Simulation summary

## MgPbP2O8 in C2/m
PBEsol results
E_f: -2.08 eV per atom

## Zr2Pt2GaSb in I-42d, +0.8% uniaxial strain along [110]
r²SCAN results
strain-induced change in total energy: 0.729 meV/atom
applied uniaxial stress (σ > 0 for tension): 1.410 GPa

## rock-salt zinc oxide, +0.5% uniaxial strain along [001]
PET-OMat-S (machine-learned potential) results
mean atomic volume: 10.2 Å³ per atom
experiment: unstrained ZnO (P63mc): volume = 11.80 Å³/atom (diffraction)

## ScAgTiS4 in Imma
PET-OMAD-S (machine-learned potential) results
remark: without LO-TO splitting
highest optical phonon frequency at Γ: 379 cm⁻¹

## K4Ba4As3P in P-43m
PBEsol+D3(BJ) results
remark: doubtful: it includes the strain energy of another functional's geometry
E_f: -0.74 eV per atom

## Hf3AgGa2 in P4/mmm
rev-vdW-DF2 results
remark: doubtful: it includes the strain energy of another functional's geometry
E_f: -0.29 eV per atom

## CuIn2AsTe2 in I-4m2
r²SCAN results
mean atomic volume: 29.7 Å³ per atom

## Pb4S2SeTe in R3m
r²SCAN results
remark: doubtful
hole effective mass mh* harmonically averaged over directions: 0.126 mₑ

## Ca2AlSn3Ge4 in Cm
HSE06 results
mean atomic volume: 25.2 Å³ per atom

## AlAsSiSe in P3m1
MACE-MPA-0+D3(BJ) (machine-learned potential) results
mean atomic volume: 23.8 Å³ per atom

## C49 zirconium disilicide, -3% biaxial strain in the (001) plane, other dimensions held
PBEsol results
calculated electronic band gap: 0.00 eV
experiment: unstrained ZrSi2 (Cmcm): band gap = 0 eV (metallic, no gap)

## double perovskite NaLa2TaO6, +3% uniaxial strain along [100]
PET-MAD-S 1.6 (machine-learned potential) results
strain-induced change in total energy: 5.597 meV/atom
applied uniaxial stress (σ > 0 for tension): 4.393 GPa